DFT results

1. lithium tungsten selenide (Li$_{2}$WSe$_{4}$) (I$\bar{4}$, No. 82): DD-r²SCANH with spin-orbit coupling excess of the least direct gap over the band gap by DD-r2SCANH 0.42 eV
2. lanthanum gallium nitride (LaGaN$_{2}$) (P2$_{1}$2$_{1}$2$_{1}$, No. 19): HSE06 calculated least direct gap 3.21 eV
3. Ca3La2C10 (Immm): r²SCAN width of the clear window above the lowest plasmon 1.14 eV, width of the hyperbolic range of photon energy 0.05 eV, chroma C* 43, lightness L* 26, redness a* 42, yellowness b* -9
4. Be$_{2}$Ge$_{5}$N$_{8}$ (P2$_{1}$/m, No. 11), temperature: 300: HSE06 lattice thermal conductivity along c at 300 K by the Boltzmann equation in HSE06 63.53 W/(m K)
5. BeGeN$_{2}$ (I$\bar{4}$2d, No. 122), temperature: 300, mass of: Be, mass: 72.6: Boltzmann equation in r²SCAN+rVV10, with Be's mass set to 72.6 share of the lattice thermal conductivity that is tunnelling between modes at 300 K by the Boltzmann equation in r2SCAN, with one element's mass changed 0.00 %, share of the heat-carrying phonons' scattering that is by four-phonon collisions at 300 K by the Boltzmann equation in r2SCAN, with one element's mass changed 3.0 %, free path beyond which half of the heat is carried at 300 K by the Boltzmann equation in r2SCAN, with one element's mass changed 158.4 nm, lattice thermal conductivity along a at 300 K by the Boltzmann equation in r2SCAN, with one element's mass changed 64.52 W/(m K), lattice thermal conductivity along b at 300 K by the Boltzmann equation in r2SCAN, with one element's mass changed 64.52 W/(m K), lattice thermal conductivity along c at 300 K by the Boltzmann equation in r2SCAN, with one element's mass changed 72.59 W/(m K)
6. vysotskite (PdS) (P42/m), temperature: 600, bands: hse06, carriers: electrons, doping: 19: AMSET without the carriers' screening of phonons (r²SCAN's bands fitted to HSE06's, with spin-orbit coupling) share of polar phonons in the pure crystal's scattering of electrons at 600 K 86 %, rate at which polar phonons scatter electrons in the pure crystal at 600 K 9.4 per ps, conductivity with 10¹⁹ electrons per cm³ at 600 K by AMSET 358 S/cm, Seebeck coefficient with 10¹⁹ electrons per cm³ at 600 K by AMSET -317 μV/K
7. hafnium tin selenide (HfSnSe$_{3}$) (Pnma, No. 62): HSE06 calculated band gap 1.33 eV
8. κ-Al$_{2}$O$_{3}$: Boltzmann equation in r²SCAN share of the lattice thermal conductivity that is tunnelling between modes at 600 K by the Boltzmann equation in r2SCAN 36.00 %, ratio of the best direction's lattice thermal conductivity to the worst's at 600 K by the Boltzmann equation in r2SCAN 1.39, lattice thermal conductivity in its worst direction at 600 K by the Boltzmann equation in r2SCAN 4.19 W/(m K), mean width of the phonons, as a share of their frequency, at 600 K by the Boltzmann equation in r2SCAN 3.00 %, mean lattice thermal conductivity in r2SCAN at 600 K 4.87 W/(m K)
9. MgTi3N4 (Pm-3m): r²SCAN, from the optical spectrum plasma energy of the free electrons 5.62 eV
10. copper indium hafnium selenide (CuInHfSe$_{3}$) (Cmcm, No. 63): r²SCAN+rVV10 density 7.26 g/cm³, energy above competing phases 63 meV/atom, cohesive energy 4.52 eV/atom
11. osmium oxide (OsO$_{2}$) (P4$_{2}$/mnm, No. 136), double counting: following, kelvin: 600, wavelength: 633: r²SCAN+DMFT at 600 K with no U on the anions, paramagnetic energy of the lowest plasmon by DMFT, for the best-conducting or the mean polarisation 2.50 eV
12. WSI (F$\bar{4}$3m, No. 216): r²SCAN shear modulus 37 GPa, Young's modulus 91 GPa
13. ScSbTe3 (R-3): r²SCAN+D4 net moment 0.00 μB/atom
14. Sr$_{4}$Ge$_{3}$N$_{2}$(20$\bar{1}$) surface (P2$_{1}$/m, No. 11): r²SCAN+rVV10 work function 2.36 eV
15. Mg$_{2}$SiO$_{4}$ (I$\bar{4}$2d, No. 122): HSE06 calculated band gap 6.39 eV; vs expt.: Mg2SiO4 (forsterite, Pnma): band gap = 8.4 eV (single crystal)
16. YOF (P2$_{1}$/m, No. 11): r²SCAN energy of formation -4.18 eV/atom; vs expt.: YOF (R-3m): formation enthalpy = -1235 kJ/mol (powder, 298 K, oxide melt drop solution calorimetry)
17. Na2MgSiS4 (C2/c): HSE06 calculated least direct gap 3.88 eV
18. copper mercury tin selenide (Cu$_{2}$HgSnSe$_{4}$) (P$\bar{4}$2$_{1}$m, No. 113): r²SCAN+rVV10 net moment 0.00 μB/atom
19. Cr$_{2}$SiO$_{5}$ (I4$_{1}$/amd, No. 141), temperature: 600, mass of: Cr, mass: 27.0: Boltzmann equation in the hybrid HSE06, with Cr's mass set to 27 (remark: without scattering by spins) mean lattice thermal conductivity at 600 K by the Boltzmann equation in HSE06, with one element's mass changed 14.75 W/(m K), lattice thermal conductivity in its best direction at 600 K by the Boltzmann equation in HSE06, with one element's mass changed 17.90 W/(m K), lattice thermal conductivity in its worst direction at 600 K by the Boltzmann equation in HSE06, with one element's mass changed 8.46 W/(m K), ratio of the best direction's lattice thermal conductivity to the worst's at 600 K by the Boltzmann equation in HSE06, with one element's mass changed 2.12, mean lattice thermal conductivity with one isotope of each element at 600 K by the Boltzmann equation in HSE06, with one element's mass changed 14.79 W/(m K), lattice thermal conductivity along a at 600 K by the Boltzmann equation in HSE06, with one element's mass changed 17.90 W/(m K)
20. InSi$_{2}$P(010) surface (Pmn2$_{1}$, No. 31): r²SCAN+rVV10 ionization energy 4.76 eV
21. lead titanium vanadium oxide (Pb$_{2}$TiVO$_{6}$) (Pmm2, No. 25): r²SCAN+U bulk modulus 70 GPa
22. magnesium cadmium oxide (Mg$_{6}$CdO$_{7}$) (R$\bar{3}$m, No. 166): HSE06 calculated band gap 2.85 eV
23. PKU-5 (Al4B6O15), temperature: 300: r²SCAN lattice thermal conductivity along c at 300 K by the Boltzmann equation in r2SCAN 23.15 W/(m K), ratio of the lattice thermal conductivity to the linear expansion at 300 K in r2SCAN 3.67 MW/m
24. Tl$_{4}$Al$_{3}$Si$_{3}$O$_{12}$F (P$\bar{4}$3n, No. 218): r²SCAN volume 17.2 Å³/atom